Calculated properties

MACE-MPA-0 (machine-learned potential) predicts that Mn5Si2Al (I4/mmm) has a ΔHf of -0.30 eV atom⁻¹. MS-PBEl predicts that the Cr-Mn-Ru compound Cr4Mn3Ru (Pmmm) has a ΔHf of 0.23 eV atom⁻¹. GGA-PBEsol predicts that the magnesium zirconium ruthenium germanide Mg2ZrRu4Ge (P4/mmm) has an elastic stiffness constant C33 of 264.2 GPa, an elastic stiffness constant C44 of 92.17 GPa, a νH of 0.311, a vL (polycrystal) of 5.717 km/s, a S-wave velocity of the polycrystalline material of 2.995 km/s and a ΘD (elastic) of 406.5 K. PET-OMat-S (machine-learned potential) gives Sn7S5Se2 (R-3m) an elastic stiffness constant C44 of 41.16 GPa, a νH of 0.303, a vL (polycrystal) of 4.010 km/s, a S-wave velocity of the polycrystalline material of 2.130 km/s and a ΘD (elastic) of 239.9 K. HISS predicts that urea (CH4N2O) (P-421m) (at 2 GPa) has a theoretical band gap of 7.63 eV. Measurements on CH4N2O (P-421m) at ambient pressure find an optical gap of 6.18 eV (optical data). r²SCAN predicts that ordered Cu2Zn0.5Cd0.5SiS2Se2 (P1) has an electron effective mass of 0.18 m0. GGA-PBEsol gives the Hf-Zr-Ru-Co compound HfZrRuCo (F-43m) (remark: without LO-TO splitting) a highest-frequency Γ mode without LO–TO splitting of 204 cm-1. r²SCAN predicts that the titanium gold arsenide TiAu5As (P4/mmm) has a D_calc of 14.12 g/cm^3, an average nearest-neighbor distance ⟨dNN⟩ of 2.793 angstrom, a cell parameter a of 4.121 angstrom, a unit-cell parameter c of 7.672 angstrom and an average first-shell bond length around the Au site of 2.869 angstrom. PET-OMat-S (machine-learned potential) predicts that La2Au3Al4Ge (P-4m2) (-1% uniaxial strain along [100]) has a strain energy of 0.724 meV per atom and a σ (uniaxial, tension positive) of -1.089 GPa. LDA predicts that Y2HfIr3 (P4/mmm) has a ΔHf of -0.89 eV atom⁻¹. r²SCAN predicts that ordered YAs0.5Sb0.5 (P-6m2) has an electronic DOS in a window of about ±0.4 eV centered on the Fermi energy of 0.141 states/eV per atom and an energy difference ΔE with respect to the P63/mmc ordered configuration of 36.20 meV per atom. HSE06 gives the Ta-Rh-Fe-Al compound Ta3RhFe2Al3 (P-62m) a ΔHf of -0.22 eV atom⁻¹. GFN1-xTB (tight binding) gives C2Si3 (Imma) (at 1.5 GPa) (remark: doubtful: it relaxed to a cell whose proportions differ from the given one's by over 8%) an electronic DOS in a window of about ±0.2 eV centered on the Fermi energy of 0.209 states/eV per atom. WC gives OsAsP (P2/m) a theoretical min. direct gap of 0.923 eV. MACE-MPA-0 (machine-learned potential) predicts that Cd2HgS2Te (Imm2) has an isotropic shear modulus μ (Hill approximation) of 14.02 GPa, a VRH-averaged elastic modulus E of 37.80 GPa, a νH of 0.348, a vL (polycrystal) of 3.229 km/s, a S-wave velocity of the polycrystalline material of 1.559 km/s and a ΘD (elastic) of 168.6 K. HSE06 predicts that the strontium molybdenum oxide Sr3MoO6 (C2/m) (uniaxial [010] strain of -2.25%, laterally clamped) has a theoretical band gap of 3.68 eV. GGA-PBEsol gives the U-Pt-Cu compound UPt4Cu (F-43m) (remark: doubtful: the cells may be in different spin or electronic states, so their differences needn't come from the stated change) an electronic DOS in a window of about ±0.2 eV centered on the Fermi energy of 1.093 states/eV per atom. HSE06 gives the cesium copper zirconium telluride Cs2Cu2ZrTe4 (C222) ((001) biaxial strain, ε = -2.25%) a cell parameter a of 6.193 angstrom, a unit-cell parameter b of 15.17 angstrom, a unit-cell parameter c of 6.414 angstrom, a D_calc of 5.483 g/cm^3, an average nearest-neighbor distance ⟨dNN⟩ of 2.937 angstrom and a minimum first-shell distance around Zr of 2.719 angstrom. PET-OMat-S (machine-learned potential) predicts that TaPd8 (I4/mmm) has a bulk modulus of 174 GPa. r²SCAN gives SrSiNbVO8 (P3) an electron effective mass of 4.37 m0. MACE-MPA-0 (machine-learned potential) gives NiIn4Ag (P4/mmm) (+0.5% biaxial strain in the (001) plane) a strain energy of 0.232 meV per atom and a mean in-plane stress (negative in compression) of 0.351 GPa. rev-vdW-DF2 gives NbSnPtS6 (P3m1) an electronic DOS in a window of about ±0.2 eV centered on the Fermi energy of 0.273 states/eV per atom. PET-OMat-S (machine-learned potential) gives Mo3Sb7 (Im-3m) (-2% uniaxial strain along [001]) a mean atomic volume of 22.4 A^3/atom. PBEsol+D3(BJ) gives GeH3Br (Cmc21) an electron effective mass of 0.39 m0.